First-principles data

Task: estimate the DFT (PBEsol) result for Ag3AsSe3 [R3c] ((0001) plane strained biaxially by +0.5%).
Answer: a 11.39 Å, unit cell dimension c 8.328 Å, ρ_calc 6.761 g cm⁻³, mean nearest-neighbor separation 2.496 Å, minimum distance from Se to its nearest neighbors 2.455 Å and longest Se–neighbour distance in the first coordination sphere 2.735 Å
As measured, unstrained Ag3AsSe3 (R3c) has a = 11.299, c = 8.759 Å (diffraction).

Q: What does PW91 give for Hf2ZrMoSi4 [Pmmm]?
A: The electronic density of states near the Fermi level (within about 0.2 eV) is 0.572 states/eV per atom.

Q: What does DFT (PBEsol) give for Al4P3As [R3m] (+0.5% uniaxial strain along [11-20]) (remark: doubtful)?
A: The electron effective mass is 0.33 m_0.

Task: estimate the DFT (PBEsol) result for HfTiSe4 [Cmmm].
Answer: ΔEf -1.07 eV/atom

Task: estimate the PET-OMat-S+D3(BJ) (machine-learned potential) result for HfPtSe4 [P2/m] ((100) in-plane biaxial strain of +3%, no out-of-plane cell relaxation).
Answer: ΔE vs. the undeformed cell 16.88 meV/atom and average in-plane stress (σxx + σyy)/2 (tensile > 0) 3.755 GPa

Task: estimate the AM05 result for Ti5Co11 [P4mm].
Answer: magnetic moment 0.30 μB/atom

Q: What does GLLB-SC give for rock-salt KH?
A: The calculated smallest valence-to-conduction band gap at the same k-point is 7.607 eV.

Q: What does DFT (PBEsol) give for K3VO4 [I-42m] (remark: doubtful)?
A: The electron effective mass is 0.87 m_0.

Q: What does DFT (PBEsol) give for In2AlN3 [Cmc2_1] (uniaxial strain ε = -3% along [010])?
A: The ΔE vs. the undeformed cell is 7.697 meV/atom and the applied uniaxial stress (σ > 0 for tension) is -5.716 GPa.

Q: What does hybrid DFT (HSE06) give for CdCoF4 [Cmmm]?
A: The maximum local spin moment is 2.785 μB.

Q: What does PBE0@PBE give for MgZn3O4 [Pm]?
A: The calculated energy gap is 3.68 eV.
Experimentally, MgZn3O4 (alloy, P63mc) has a band gap of 3.83 eV (film, optical absorption).

Q: What does DFT (PBEsol) give for Cd2ZnS2Se [Imm2] (+1% uniaxial strain along [100])?
A: The electron effective mass is 0.10 m_0.

Q: What does DFT (PBE) give for B2 LuAu [Pm-3m] (-2% biaxial strain in the (111) plane)?
A: The calculated energy gap is 0.00 eV.
Experiment gives unstrained LuAu (CsCl type, Pm-3m) a band gap of 0 eV (a metal, no gap).

Task: estimate the DFT (PBEsol) result for SrCaZrMoO6 [Pmmm] (at the lattice parameters of SrCaZrMnO6).
Answer: electronic density of states near the Fermi level (within about 0.2 eV) 0.300 states/eV per atom

Task: estimate the DFT (PBEsol) result for BiSbS3 [C2/m].
Answer: calculated smallest valence-to-conduction band gap at the same k-point 0.513 eV

Task: estimate the DFT (LDA) result for 1T-SnSSe.
Answer: calculated energy gap 0.53 eV
Experiment gives SnSSe (alloy, P-3m1) a band gap of 1.59 eV (nanostructure, diffuse reflectance).

Task: estimate the DFT (r2SCAN) result for LiAsSe2 [R-3m].
Answer: ΔEf -0.57 eV/atom

Task: estimate the PET-OMat-S (machine-learned potential) result for Cu3AsSe4 [I-42m] (uniaxial strain ε = +0.75% along [001]).
Answer: ΔE vs. the undeformed cell 0.154 meV/atom and applied uniaxial stress (σ > 0 for tension) 0.299 GPa

Task: estimate the DFT (PBEsol) result for YBi2FeO6 [R3].
Answer: magnetic moment 0.50 μB/atom

Q: What does DFT (r2SCAN) give for SnGeO4 [I-4] (on the lattice of SnSiO4) (remark: doubtful)?
A: The mh* (harmonic average over directions) is 3.618 m_0.

Q: What does DFT (PBE) give for a two-dimensional structure of InSe (-2% equibiaxial in-plane strain)?
A: The mean nearest-neighbor separation is 2.662 Å, the thickness d from the bottommost to the topmost atom is 5.462 Å, the minimum distance from In to its nearest neighbors is 2.662 Å and the longest In–neighbour distance in the first coordination sphere is 2.820 Å.

Task: estimate the DFT (PBEsol) result for NbMo2 [P-3m1] ((0001) plane strained biaxially by +1.2%).
Answer: frequency of the lowest Γ-point optical mode (negative values denote imaginary frequencies) 195.2 cm^-1

Q: What does PBE0@PBE give for Na4SSe [P4/mmm]?
A: The calculated energy gap is 3.88 eV.

Task: estimate the r2SCAN+rVV10 result for PbSnBr4 [P4/nmm].
Answer: V/N 30.3 Å^3/atom